Calculated properties

| formula | symmetry | case | theory | remark | result | experiment |
|---|---|---|---|---|---|---|
| Hf2Ru2SiGe | P-6m2 | 2 + 2 superlattice | DFT-PBEsol | - | formation energy -0.65 eV/atom | - |
| cesium tin iodide | R3m | - | PET-OMat-S (machine-learned potential) | - | volume 50.8 Å³/atom | CsSnI3 (Pnma): volume = 43.59 Å³/atom (300 K, diffraction) |
| Nb2Se3 | P21/m | - | r²SCAN+D3(BJ) | doubtful: it includes the strain energy of another functional's geometry | formation energy -1.01 eV/atom | - |
| V2Ru2CoNiPt2 | Pmmm | 2 + 2 superlattice | MACE-MPA-0 (machine-learned potential) | - | volume 13.3 Å³/atom | - |
| delafossite CuGaO2 | R-3m | - | RPA@r²SCAN | - | formation energy -1.58 eV/atom | - |
| ZnPtO2 | R-3m | - | MACE-MPA-0 (machine-learned potential) | - | shear modulus (Hill average) 51.43 GPa; Young's modulus (Hill average) 135.9 GPa; elastic constant C11 160.0 GPa; elastic constant C12 89.75 GPa; elastic constant C13 71.34 GPa; elastic constant C33 438.7 GPa | - |
| Ti6TlInN2 | P4/mmm | 1 + 1 superlattice | LAK | - | density of states within about 0.4 eV of the Fermi level 1.005 states/eV per atom | - |
| Ag6InSn | Cmmm | 1 + 1 superlattice | DFT (LDA) | - | theoretical band gap 0.00 eV | - |